First-principles data

LaYLu<sub>2</sub>O<sub>6</sub> in Pmn2<sub>1</sub>, #31 was studied in WC (remark: doubtful: it includes the strain energy of another functional's geometry), where its excess enthalpy over a mechanical mixture of Pnma LaLuO<sub>3</sub> and Pnma YLuO<sub>3</sub> equals 5.082 meV atom⁻¹.
Within HSE, the HfZr<sub>2</sub>NbN<sub>4</sub>(110) surface in P4/mmm, #123 (11.2 Å thin film) is found to have a calculated band-gap energy of 0.00 eV.
Within BLYP, La<sub>2</sub>Lu<sub>2</sub>Co<sub>2</sub>Sn<sub>5</sub> in Cm, #8 is found to have a density of states within about 0.4 eV of the Fermi energy of 0.700 states/eV per atom.
Within HSE, the (010) surface of Ca5As4P4 in C2/m (12.1 Å film) is found to have a calculated minimum vertical band gap of 2.006 eV.
Within HSE, the Ag<sub>8</sub>Sb(110) surface in I4/mmm, #139 (12.3 Å thin film) is found to have a density of states within about 0.2 eV of the Fermi energy of 0.254 states/eV per atom.
Within PET-MAD-S 1.6 (machine-learned potential), a neutral Si<sub>i</sub> center in Ge<sub>10</sub>SiC in Cm, #8 (36-atom supercell, referenced to the pure elements) is found to have a formation energy of 1.36 eV.
Within GGA-PBEsol, a neutral P<sub>i</sub> center in Al<sub>5</sub>P<sub>4</sub>Sb in I-4, #82 (40-atom host supercell) is found to have a total spin moment m<sub>s</sub> of the cell of 1 Bohr magnetons and a largest single-site spin moment (m<sub>max</sub>) of 0.234 Bohr magnetons.
ScCo4Zn in F-43m was studied in r²SCAN, where its cell parameter a equals 6.761 Å.
Within r²SCAN, the Zr<sub>4</sub>CoPt(100) surface in I422, #97 (6.5 Å thin film) is found to have an average nearest-neighbour interatomic distance of 2.565 Å, a slab thickness between the outermost nuclei of 4.981 Å and a shortest interatomic distance of 2.460 Å.
Within MS-PBEl, a neutral N<sub>i</sub> center in Cu<sub>5</sub>Si<sub>2</sub>S<sub>7</sub> in C2, #5 (28-atom host supercell) is found to have a density of states within about 0.4 eV of the Fermi energy of 0.374 states/eV per atom.
A neutral Si<sub>Rh</sub> center in ScRhCuSi<sub>2</sub> in I-4m2, #119 (25-atom host supercell) was studied in HSE03, where its density of states within about 0.4 eV of the Fermi energy equals 0.373 states/eV per atom.
A neutral V<sub>Sr</sub> center (14-fold site) in Sr<sub>5</sub>Al<sub>6</sub> in P-6m2, #187 (33-atom host supercell) was studied in r²SCAN-L, where its density of states within about 0.4 eV of the Fermi energy equals 0.638 states/eV per atom.
A neutral Pt<sub>S</sub> center (site 2 of 4) in ZrSnPt<sub>2</sub>S<sub>8</sub> in P-3m1, #164 (36-atom host supercell) was studied in r²SCAN+D3(BJ), where its average outward breathing displacement of the defect's nearest neighbours equals -0.193 Å and its maximum displacement of a host atom from its unrelaxed position equals 0.257 Å.
MgIn2 in Cm was studied in HSEsol, where its calculated band-gap energy equals 0.00 eV.
A Ca<sub>Sr</sub> center in strontium dialuminate (SrAl<sub>4</sub>O<sub>7</sub>) in C2/c, #15 (1 out of 4) was studied in HSE, where its substitutional energy equals 0.15 eV.
A neutral Ti<sub>Ta</sub> center in Ti<sub>6</sub>TaAlC<sub>4</sub> in P-6m2, #187 (48-atom host supercell) was studied in vdW-DF-C09, where its density of states within about 0.4 eV of the Fermi energy equals 0.476 states/eV per atom.
Within rev-vdW-DF2, a neutral Zn-on-Rh antisite in Sc2Rh4ZnGa in P4/mmm (32-atom cell) is found to have a density of states within about 0.4 eV of the Fermi energy of 0.290 states/eV per atom.
the Zr<sub>2</sub>AuGe<sub>2</sub>(100) surface in P4/mbm, #127 (10.2 Å thin film) was studied in PET-OMat-S (machine-learned potential), where its E<sub>surf</sub> equals 1.39 J/m².
Within MACE-MPA-0 (machine-learned potential), LuCrO<sub>4</sub> in I4<sub>1</sub>/amd, #141 is found to have a volume of 13.0 Å^3/atom. Experimentally, LuCrO4 (I41/amd) has a volume of 12.76 Å³/atom (diffraction).
Within HSE06+D3(BJ), a neutral V<sub>Se</sub> center (site 5 of 8) in ZrSn<sub>4</sub>S<sub>2</sub>Se<sub>8</sub> in P1, #1 (30-atom host supercell) is found to have a calculated largest spacing between adjacent energy levels near the Fermi level of 0.740 eV and a calculated energy separation between the highest filled and lowest empty states of 0.000 eV.
The (110) surface of IrCoPtAl in P4mm (3.9 Å film) was studied in DFT-LDA, where its density of states within about 0.2 eV of the Fermi energy equals 1.191 states/eV per atom and its largest single-site spin moment (m<sub>max</sub>) equals 1.791 Bohr magnetons.
A neutral V<sub>Ag</sub> center (next to 12 Ag) in Ag<sub>7</sub>Cu in Cmmm, #65 (32-atom host supercell) was studied in r²SCAN (remark: doubtful), where its density of states within about 0.4 eV of the Fermi energy equals 0.248 states/eV per atom.
Within r²SCAN, a neutral Xe<sub>i</sub> center in Hf<sub>3</sub>Cu<sub>2</sub>Zn<sub>3</sub> in P-62m, #189 (24-atom host supercell) is found to have a maximum displacement of a host atom from its unrelaxed position of 2.143 Å.
Y<sub>4</sub>Ru<sub>4</sub>Ga in C2/m, #12 was studied in HSEsol, where its density of states within about 0.4 eV of the Fermi energy equals 0.548 states/eV per atom.